First-principles data

Q: What does GW (G₀W₀@PBE) give for WSSe (space group No. 160) (+1.5% biaxial strain in the (0001) plane, other dimensions held)?
A: The calculated band gap is 1.2 eV.
In the lab, WSSe (R3m) shows an optical gap of 1.77 eV (film, 1 layer, 295 K, micro-photoluminescence peak).

Q: What does LDA+SOC give for B4N3Sb (space group No. 38)?
A: The calculated band gap is 0.0 eV.

Q: What does GW (G₀W₀@PBE) give for zinc-blende BP (space group F-43m) (-4.5% uniaxial strain along [111])?
A: The calculated band gap is 1.3 eV.
In the lab, unstrained BP (zinc blende, F-43m) shows a band gap of 2.0 eV.

Task: estimate the HSE06@PBE result for ordered In0.5Al0.5N (space group No. 156) (on the lattice of GaAlN2).
Answer: calculated band gap 2.1 eV
Experiment gives In0.5Al0.5N (alloy, wurtzite, P63mc) an optical gap of 2.56 eV (film, sputtered on sapphire, degenerate n-type 10^20-10^21 cm-3, Burstein-Moss shifted).